Task: estimate the PBE result for KLiNb2O6 (R32).
Answer: hole mass (harmonic mean over directions) 2.475 m_e

Task: estimate the PET-OMat-S (machine-learned potential) result for Cd4SnS3Te2 (I4mm).
Answer: volume 25.3 Å³/atom

Task: estimate the LDA result for O1-NiO2 (P-3m1) (biaxial ε∥ = +0.5%, (0001) plane).
Answer: energy relative to the unstrained cell 0.653 meV/atom and mean in-plane stress, positive in tension 2.447 GPa

Task: estimate the PBE result for PtAuSn6Bi2 (C2).
Answer: density of states within about 0.2 eV of the Fermi level 0.416 states/eV per atom

Task: estimate the MACE-MPA-0 (machine-learned potential) result for Mn2ReCSn (P4/mmm).
Answer: lowest optical phonon at the zone centre (negative if imaginary) 49.94 cm⁻¹

Task: estimate the PBE+U result for K2Fe6O7 (Pnnm).
Answer: volume 14.3 Å³/atom

When InTe (I4/mcm) is measured, the band gap is 0.22 eV (polycrystal, optical absorption).
Task: estimate the LDA result for InTe (R3m).
Answer: calculated smallest direct gap 0.157 eV

Task: estimate the PBE+D3(BJ) result for HfSSe (P3m1) ([1-100]–[11-20] shear strain: +4.5%).
Answer: lowest optical phonon at the zone centre (negative if imaginary) 106.9 cm⁻¹